First-principles data

DFT-r2SCAN predicts that Ba3Bi2WO9 [P-3c1] has a conduction-band effective mass of 1.80 m₀.
DFT-HSE06 gives VTi₂Sr₃O₉ [C2/m, monoclinic] a calculated Eg^dir of 2.16 eV.
DFT-r2SCAN gives NiMo₂P₃ [C2/m, monoclinic] an average interband ε₂ between 800 and 2500 nm of 34.
DFT-r2SCAN gives NaAgNpS3 [P21/m] a magnitude of ms(Np) with SOC of 2.75 Bohr magnetons.
r2SCAN+rVV10 predicts that CdS [P4₂/mnm, tetragonal] has an atomic volume of 26.3 Å^3/atom. In experiments on CdS (F-43m), the volume is 24.81 Å³/atom (diffraction).
DFT-r2SCAN predicts that HoY4N5 [I4/mmm] has a hole effective mass mh* in the (001) plane of 0.51 m₀ and a hole effective mass along the c axis of 0.52 m₀.
r2SCAN+rVV10 predicts that Au₂AgF₁₂ [P-1, triclinic] has a valence-band hole effective mass at an angle of 12° to the reciprocal axis a* of 8.3 m₀ and a hole eff. mass (15° from ab-plane normal) of 15 m₀.
DFT-r2SCAN predicts that TaNb4Zn [P4/mmm] has a dNN(Nb–Zn) of 2.78 angstrom, a nearest-neighbour Nb–Nb distance of 2.83 angstrom and a dNN(Ta–Nb) of 2.88 angstrom.
DFT-r2SCAN gives Mn3Al2Ge [Cmmm] a bulk elastic modulus of 104 GPa.
DFT-r2SCAN predicts that SnNiMg [F-43m, cubic] has a Re(ε) at 633 nm of -6.8 and an imaginary part of the dielectric function at 633 nm of 8.8.
r2SCAN+U+rVV10 predicts that MnK₂Br₂Cl₂ [Immm, orthorhombic] has a calculated VBM–CBM gap of 4.02 eV.
DFT-r2SCAN gives TaMn₂Si [Fm-3m, cubic] an atomic volume of 12.4 Å^3/atom.
DFT-r2SCAN gives Al₃MnSc₃Ge₂ [P-62m, hexagonal] a C11 of 181 GPa, a C12 of 40.4 GPa, a C13 of 69.1 GPa, a C33 of 166 GPa and a C44 of 93.0 GPa.
DFT-r2SCAN gives ScHf2Zr [Imm2] a plasma energy of 3.07 eV, a square root of the mean-square Fermi velocity of 3.67 ×10⁵ m/s, a product of resistivity and mean free path of 20.0 ×10⁻¹⁶ Ω m², a minimum plasma frequency of 2.46 eV, a maximum plasma energy ħω_p of 3.65 eV and a ρλ product along the best axis of 14.3 ×10⁻¹⁶ Ω m².
r2SCAN with spin–orbit coupling gives BaCsPS₄ [Pnma, orthorhombic] a r2SCAN Eg w/ SOC of 2.69 eV.
r2SCAN+rVV10 predicts that AuFr₄Cl₃ [Cmmm, orthorhombic] has an electron density-of-states effective mass of 0.99 m₀, an effective DOS Nc (T = 300 K) of 2.5e+19 cm^-3, an energy separation between the two lowest conduction bands of 0.59 eV, an effective hole mass of 3.0 m₀, a m*_DOS,h of 3.7 m₀ and a Nv at room temperature of 1.8e+20 cm^-3.